First-principles data

Within HSE06, ordered Sn0.5Ge0.1Si0.4 (Cm) is found to have a calculated largest energy gap near the Fermi level of 0.846 eV and a calculated energy gap between occupied and unoccupied states of 0.846 eV.
Within LDA, BeP2 (C2/c) is found to have a calculated largest energy gap near the Fermi level of 0.748 eV and a calculated energy gap between occupied and unoccupied states of 0.748 eV.
CdGaAsS (R3m) was studied in LDA, where its calculated largest energy gap near the Fermi level equals 0.344 eV and its calculated energy gap between occupied and unoccupied states equals 0.344 eV.
As measured, undoped TaNO (P21/c) has a band gap of 2.4 eV (powder, metal-loaded photocatalyst). Within HSE06, lanthanum replacing tantalum in beta-TaNO (1 out of 8) is found to have a calculated largest energy gap near the Fermi level of 2.959 eV and a calculated energy gap between occupied and unoccupied states of 2.959 eV.
A neutral oxygen vacancy (2-fold site) in Hg2Sb2O7 pyrochlore (44-site supercell) was studied in r²SCAN0, where its calculated largest energy gap near the Fermi level equals 2.163 eV and its calculated energy gap between occupied and unoccupied states equals 2.163 eV.
A neutral oxygen vacancy (next to 1 Bi and 2 In) in IrIn2BiO8 (Cmmm) (24-site supercell) was studied in HSE06 (remark: not the ground state), where its calculated largest energy gap near the Fermi level equals 0.982 eV, its calculated energy gap between occupied and unoccupied states equals 0.982 eV, its net spin magnetization integrated over the cell equals 4 μB and its max. atomic spin moment ms equals 0.980 μB.
Within HSE06, phosphorus replacing selenium (site 1 of 4) in 4M-YSeF (6.25% P doping) is found to have a calculated largest energy gap near the Fermi level of 1.387 eV, a calculated energy gap between occupied and unoccupied states of 1.163 eV, a net spin magnetization integrated over the cell of 1 μB and a max. atomic spin moment ms of 0.564 μB.
Measurements on undoped CeO2 (fluorite, Fm-3m) find a band gap of 3.23 eV (diffuse reflectance). Within r2SCAN, hafnium replacing cerium in ceria (CeO2) (Fm-3m) (1 out of 8) is found to have a calculated largest energy gap near the Fermi level of 2.083 eV and a calculated energy gap between occupied and unoccupied states of 2.083 eV.
Experimentally, undoped BeS (F-43m) has a band gap of 5.5 eV. Within r²SCANh, antimony replacing sulfur in zinc-blende BeS (1 out of 27) is found to have a calculated largest energy gap near the Fermi level of 2.169 eV, a calculated energy gap between occupied and unoccupied states of 0.000 eV, a net spin magnetization integrated over the cell of 1 μB and a max. atomic spin moment ms of 0.435 μB.
In experiments on undoped GeBi4Te7 (P-3m1), the band gap is 0.21 eV (powder, temperature dependence of resistivity in the intrinsic region). Sc substituting for Bi (site 2 of 2) in GeBi4Te7 (P-3m1) (1 in 12) was studied in optB88-vdW, where its calculated largest energy gap near the Fermi level equals 0.706 eV and its calculated energy gap between occupied and unoccupied states equals 0.706 eV.
When K2ZnTe2 (Ibam) is measured, the band gap is 3.0 eV (powder, optical). K2ZnTe2 (C2/c) was studied in HSE06, where its calculated largest energy gap near the Fermi level equals 2.912 eV and its calculated energy gap between occupied and unoccupied states equals 2.912 eV.
Within HSE06, P substituting for Sb in YSbS3 (P21/m) (1 in 6) is found to have a calculated largest energy gap near the Fermi level of 1.389 eV and a calculated energy gap between occupied and unoccupied states of 1.389 eV.
A freestanding sheet of InTe was studied in HSE06, where its calculated largest energy gap near the Fermi level equals 2.041 eV and its calculated energy gap between occupied and unoccupied states equals 2.041 eV.
A neutral Al-on-Ga antisite in In2GaAlN4 (P-42m) (32-atom cell) was studied in B3PW91, where its calculated largest energy gap near the Fermi level equals 2.289 eV and its calculated energy gap between occupied and unoccupied states equals 2.289 eV.
In4GaAlSb6 (P3m1) was studied in HSE06, where its calculated largest energy gap near the Fermi level equals 0.381 eV and its calculated energy gap between occupied and unoccupied states equals 0.381 eV.
Cd6S5Se (P2/m) was studied in r2SCAN, where its calculated largest energy gap near the Fermi level equals 0.427 eV and its calculated energy gap between occupied and unoccupied states equals 0.427 eV.